{"compound": "Pd₆Ge₂Bi(11-22)", "space_group": "No. 189", "method": "DFT (r2SCAN)", "remark": "on the PdGe side of (11−22), next to Pd", "r2SCAN E_act for H₂_ads dissociation [eV]": 0.12, "r²SCAN co-adsorption energy of adjacent H₂ fragments [eV]": -0.53, "r2SCAN transition-state energy for H₂ dissociation [eV]": -0.22}
{"compound": "Bi₆Ca₄O₁₃", "space_group": "No. 38", "method": "DFT (r2SCAN)", "B0 [GPa]": 64}
{"compound": "Pt₃Ti(0001)", "space_group": "No. 194", "method": "RPBE", "O adsorption energy (RPBE) [eV]": 0.25, "adsorption energy of CO calculated with the RPBE functional [eV]": -1.23, "RPBE adsorption energy difference ΔE_O − ΔE_CO [eV]": 1.48}
{"compound": "Nb₃La₂Si₄", "space_group": "No. 62", "method": "DFT (r2SCAN)", "magnetic moment [μB per atom]": 0.00}
{"compound": "CsCl-type RhMg", "space_group": "No. 221", "method": "DFT (r2SCAN)", "formation enthalpy [eV atom⁻¹]": -0.47}
{"compound": "AlGa₂Ir₂", "space_group": "No. 71", "method": "DFT (r2SCAN)", "magnetic moment [μB per atom]": 0.00}
{"compound": "BaCO₃", "space_group": "No. 167", "method": "r2SCAN+rVV10", "mean atomic volume [Å^3/atom]": 16.8, "experiment": "BaCO3 (Pnma): volume 15.22 Å³/atom (diffraction)"}
{"compound": "Ca2NiF6", "space_group": "P-3", "method": "r2SCAN+U+rVV10", "remark": "the magnetic order is undecided", "magnetic moment [μB per atom]": 0.22}
{"compound": "Zr₃Li₂N₄", "space_group": "No. 186", "method": "DFT (r2SCAN)", "formation enthalpy [eV atom⁻¹]": -1.55}
{"compound": "TiHgGa2", "space_group": "P4/mmm", "method": "DFT (r2SCAN)", "shear modulus G [GPa]": 42, "Young's modulus (Y) [GPa]": 112}
{"compound": "Ca₂Sr₂Ba₂RbH₅S₄", "space_group": "No. 68", "method": "DFT (r2SCAN)", "electronic contribution to the dielectric constant from r2SCAN": 3.92}
{"compound": "Ag₃SF(100)", "space_group": "No. 2", "method": "DFT (r2SCAN)", "r2SCAN molecular adsorption energy of H₂ [eV]": -0.15}